Cd1 Li2 Sn1 Te4 (I-42m, no. 121)
functional: SOGGA11
hole mass (harmonic mean over directions): 0.461 m_e

PbNb2O6 (C2/m)
functional: r2SCAN meta-GGA
volume: 14.9 Å³ per atom
experiment: PbNb2O6 (R3m): volume = 13.62 Å³/atom (diffraction)

F6 Ga1 Sn1 Tl1 (P3, no. 143)
functional: DFT-LDA
remark: doubtful: it includes the strain energy of another functional's geometry
formation energy: -2.45 eV per atom

Cr4 Mg1 (I4/m, no. 87)
functional: DFT-LDA
density of states within about 0.2 eV of the Fermi level: 0.876 states/eV per atom

Mo2 Nb2 Ta1 (I4/mmm, no. 139)
functional: DFT (PBEsol)
lowest optical phonon at the zone centre (negative if imaginary): 91.81 cm⁻¹
resistivity from phonons at 300 K (in the basal plane): 6.764 μΩ cm
resistivity from phonons at 300 K (along c): 8.482 μΩ cm
electron-phonon coupling constant λ: 0.431
electrons' mean free path at 300 K: 9.579 nm

BaSr2NbSn2O9 (P3m1)
functional: DFT (PBEsol)
lowest optical phonon at the zone centre (negative if imaginary): -135.4 cm⁻¹

Al4 Mn1 (Im-3m, no. 229), in the MnGa<sub>4</sub> lattice
functional: DFT-LDA
density of states within about 0.4 eV of the Fermi level: 0.646 states/eV per atom
largest spin moment on one atom: 0.625 μB

Zr2GeC (R3m)
functional: r²SCAN-L
volume: 16.6 Å³ per atom

Pb1 Se3 Sn2 (P-3m1, no. 164)
functional: r2SCAN meta-GGA
remark: without LO-TO splitting
highest zone-center phonon: 158 cm⁻¹

anti-ReO3 copper(I) nitride
functional: MACE-MPA-0 (machine-learned potential)
remark: without LO-TO splitting
highest zone-center phonon: 588 cm⁻¹
experiment: Cu3N (cubic anti-ReO3, Pm-3m): highest zone-centre phonon = 629.1 cm⁻¹ (film, FTIR reflectivity and transmissivity)

Au1 Na3 Se2 (R-3c, no. 167)
functional: GW (G0W0@HSE06)
calculated band gap: 3.85 eV

Ca1 Pt1 Zn2 (P4/mmm, no. 123)
functional: DFT (PBEsol)
density of states within about 0.2 eV of the Fermi level: 0.398 states/eV per atom
shear modulus (Hill average): 28.31 GPa
Young's modulus (Hill average): 76.24 GPa
elastic constant C11: 114.9 GPa
elastic constant C12: 79.31 GPa
elastic constant C13: 60.93 GPa

Al2 As3 In4 Sb3 (P3m1, no. 156)
functional: vdW-DF2
volume: 33.5 Å³ per atom

Ba1 O8 Ta2 Ti1 (P-3m1, no. 164)
functional: PET-OMAD-S (machine-learned potential)
lowest optical phonon at the zone centre (negative if imaginary): -41.64 cm⁻¹

ordered K<sub>0.5</sub>Na<sub>0.5</sub>PbBr<sub>3</sub> (R3, no. 146), +2.4% [1-100] uniaxial strain, lateral dimensions fixed
functional: BEEF-vdW
energy relative to the unstrained cell: 1.536 meV/atom
uniaxial stress, positive in tension: 0.587 GPa

Cd1 Pb2 Se1 Te2 (I-4m2, no. 119)
functional: PBEsol+SOC
volume: 39.6 Å³ per atom

Cs2 F4 Sr1 (I4/mmm, no. 139)
functional: HSE06 hybrid DFT
lattice constant a: 4.765 Å
lattice constant c: 15.03 Å
density: 4.179 g/cm³
mean distance to the nearest neighbour: 2.528 Å
shortest distance from F to its first shell of neighbours: 2.383 Å
longest distance from F to its first shell of neighbours: 2.406 Å

Al1 As4 Ga5 Sb2 (P3m1, no. 156)
functional: r2SCAN meta-GGA
lowest optical phonon at the zone centre (negative if imaginary): 34.05 cm⁻¹
mean lattice thermal conductivity at 300 K: 22.80 W/(m K)
lattice thermal conductivity across the c axis at 300 K: 26.95 W/(m K)
mean lattice thermal conductivity at 300 K with a single isotope of each element: 23.23 W/(m K)

Cu1 Ti3 (Immm, no. 71)
functional: PET-OMat-S (machine-learned potential)
formation energy: 0.00 eV per atom

K2 S1 Se3 Sn1 Th1 (Pm, no. 6)
functional: r²SCAN+D3(BJ)-ATM
hole mass (harmonic mean over directions): 0.592 m_e

Ca3 Cd1 O4 (Cmmm, no. 65)
functional: HSE06 hybrid DFT
calculated band gap: 4.19 eV

SrMgAgSn2 (I-4m2), +1.5% uniaxial strain along [001]
functional: HSE06 hybrid DFT
volume: 26.9 Å³ per atom

Ag1 Cu1 Ge2 La1 (I-4m2, no. 119)
functional: HSE06 hybrid DFT
calculated band gap: 0.00 eV

Al2 In1 Ni3 (P4/mmm, no. 123)
functional: r²SCAN+rVV10
density of states within about 0.2 eV of the Fermi level: 0.354 states/eV per atom

rhombohedral BTO (R3m, no. 160), at 10 GPa
functional: rigid-ion Morse (force field)
volume: 12.1 Å³ per atom
experiment: BaTiO3 (R3m) at ambient pressure: volume = 12.84 Å³/atom (diffraction)

ordered Hf<sub>2.5</sub>Zr<sub>0.5</sub>As<sub>4</sub> (I-4, no. 82)
functional: PET-OMAD-S (machine-learned potential)
transverse speed of sound in a polycrystal: 2.534 km/s
elastic Debye temperature: 316.6 K

Au2 Cu2 Mg2 Sc1 Zr1 (P-4m2, no. 115)
functional: r2SCAN meta-GGA
resistivity from phonons at 300 K (in the basal plane): 31.94 μΩ cm
resistivity from phonons at 300 K (along c): 27.68 μΩ cm
electron-phonon coupling constant λ: 0.595
electrons' mean free path at 300 K: 4.261 nm

ferroelectric orthorhombic hafnia, -1% (100) biaxial strain
functional: SCAN+rVV10
energy relative to the unstrained cell: 3.625 meV/atom
mean in-plane stress, positive in tension: -4.877 GPa

Ca1 K2 S4 Ti1 (P2/m, no. 10)
functional: HSE06 hybrid DFT
volume: 23.6 Å³ per atom

Nb3Cu2 (I4/mmm), at 4 GPa
functional: HSE06 hybrid DFT
lowest optical phonon at the zone centre (negative if imaginary): 103.1 cm⁻¹

As4Se3 (R-3m), at 1.5 GPa
functional: HSE06+D3(BJ)
volume: 20.7 Å³ per atom

LaRhSn3 (I4mm)
functional: vdW-DF-cx
formation energy: -0.63 eV per atom